First-principles data

crystal, symmetry, system, functional, remark, result, experimental value
ordered Hg₀.₅Zn₀.₅Te, #156, -, Stillinger-Weber (force field), -, volume 30.9 Å³ per atom, -
TiSnSi₂O₈, #143, external pressure of 3 GPa, DFT (r2SCAN), -, calculated smallest direct gap 4.366 eV, -
CuPt-ordered Ga₀.₅Al₀.₅As, #160, -, DFT (PBEsol), -, volume 22.8 Å³ per atom, -
GeSi4C5, R3m, -, PET-OMAD-S+D3(BJ) (machine-learned potential), -, lowest optical phonon at the zone centre (negative if imaginary) 128.9 cm⁻¹, -
NbCrAlC, P63mc, -, DFT (PBE), -, density of states within about 0.2 eV of the Fermi level 0.564 states/eV per atom, -
Bi₅Sb₃, #160, external pressure of 4.5 GPa, MACE-MPA-0 (machine-learned potential), -, volume 30.4 Å³ per atom, -
Ga6Se5S, Cm, -, PET-OMat-S+D3(BJ) (machine-learned potential), -, lowest optical phonon at the zone centre (negative if imaginary) 53.12 cm⁻¹, -
TiSi₂GeO₈, #2, external pressure of 16 GPa, PET-OMAD-S (machine-learned potential), -, volume 8.3 Å³ per atom, -
NbC, #194, -, SCAN, doubtful: it includes the strain energy of another functional's geometry, formation energy -0.54 eV per atom, "NbC (NaCl type, Fm-3m): formation enthalpy = -33.6 kcal/mol (298 K)"
KSr₂V₃O₁₀, #123, -, PBE+U, -, lattice constant a 3.753 Å; lattice constant c 14.99 Å, -
InAlAsSb, #6, -, DFT (r2SCAN), -, formation energy -0.33 eV per atom, -
Nb₃CN₂, #164, -, RPBE, -, density of states within about 0.4 eV of the Fermi level 0.433 states/eV per atom, -
KCr₃NbO₉, #31, -, PBE+U, -, volume 12.9 Å³ per atom, -
rock-salt MgS, Fm-3m, -0.5% uniaxial strain along [001], DFT (PBEsol), -, volume 17.3 Å³ per atom, unstrained MgS (Fm-3m): volume = 17.61 Å³/atom (diffraction)
Pb₃Si₄Ge₇, #8, lattice fixed to that of Sn₃Si₄Ge₇, revTPSS, -, density of states within about 0.4 eV of the Fermi level 0.111 states/eV per atom, -
Zr₂Ni₃O₈, #15, -, PBE+U, -, volume 11.0 Å³ per atom, -